According to r2SCAN, Ba2TeO (space group P4/mmm) has a theoretical electronic band gap of 1.37 eV. In the lab, Ba2TeO (P4/nmm) shows a band gap of 2.93 eV (single crystal, optical absorption edge). At the HSE06 level, PbMg4Se5 (space group Imm2) (lattice parameters set to PbCd4Se5 values) shows a theoretical electronic band gap of 2.40 eV. According to HISS, ScPt2Cd (space group I-4m2) has a theoretical electronic band gap of 0.00 eV. According to PBEsol+D3, beta-digallium triselenide ((010) in-plane biaxial strain of +1.5%) has a theoretical electronic band gap of 0.98 eV. In experiments on unstrained Ga2Se3 (β, Cc), the band gap is 2.04 eV (77 K, indirect, electroabsorption). At the HSE06 level, Ba2Ag2S3O (space group Fmmm) shows a theoretical electronic band gap of 0.00 eV. According to vdW-DF2, La2Ru2GeSi (space group P4mm) has a theoretical electronic band gap of 0.00 eV. According to HISS, NiPt5Fe2 (space group I4/mmm) (-1.2% biaxial strain in the (001) plane) has a theoretical electronic band gap of 0.00 eV. At the HSE06 level, GaAlB2N4 (space group Amm2) ((001) in-plane biaxial strain of -0.8%) shows a theoretical electronic band gap of 4.34 eV.